[HSE06] tetragonal FeAu4 (space group I4/mmm): magnetic moment = 0.67 μB per atom; vs experiment: FeAu4 (alloy, Fm-3m): saturation moment per atom = 0.52 μB (saturation magnetisation at 5 K)
[r²SCAN-L] cubic Ca3FeO (space group Pm-3m): magnetic moment = 0.41 μB per atom
[PBEsol+SOC] cubic MgMnAu2 (space group Fm-3m): magnetic moment = 1.02 μB per atom
[r²SCAN] CoPt, film, in (10-10) orientation,, roughly 9 Å in thickness, outermost Pt sites occupied by Ni: magnetic moment = 1.25 μB per atom